When GeSi3 in No. 44 (+1.5% biaxial strain in the (010) plane) is calculated with GFN1-xTB (tight binding) (remark: without LO-TO splitting), the highest-frequency Γ mode without LO–TO splitting is 422 cm-1. In the lab, Si0.75Ge0.25 (diamond-type random alloy, Fd-3m) shows a highest zone-centre phonon of 502 cm⁻¹ (film, 300 K, Raman scattering).
When CuAl2-type AgIn2 is calculated with DFT-r2SCAN (remark: doubtful: the k-mesh, or the interpolation on it, may be too coarse), the density of states within about 0.2 eV of the Fermi energy is 0.379 states/eV per atom.
We ran DFT-PBE on BaSrTi2O6 in Amm2 (+1.5% biaxial strain in the (001) plane) and found that its E_strain is 5.238 meV/atom and its average in-plane stress (tensile positive) is 4.474 GPa.
When WMo3SeTe7 in P3m1 is calculated with MS2 (remark: doubtful: it includes the strain energy of another functional's geometry), the heat of formation is -0.30 eV atom⁻¹.